Calculated properties

With HSE06, we obtain for NbO (Pm-3m) (+1% biaxial strain in the (110) plane) a theoretical bandgap energy of 0.0 eV. Experimentally, unstrained NbO (Pm-3m) has a band gap of 0 eV (a metal, no gap).

Calculations on TiTaW$_{4}$ (Cmmm) with TM yield a theoretical bandgap energy of 0.0 eV.

Calculations on ilmenite-type LiNbO3 (R-3) (+1% biaxial strain in the (0001) plane) with HSE06 yield a theoretical bandgap energy of 5.5 eV. Measurements on unstrained LiNbO3 (trigonal, R3c) find a band gap of 4.2 eV (single crystal).

With PBEsol, we obtain for Zr3CN (R32) a theoretical bandgap energy of 0.0 eV.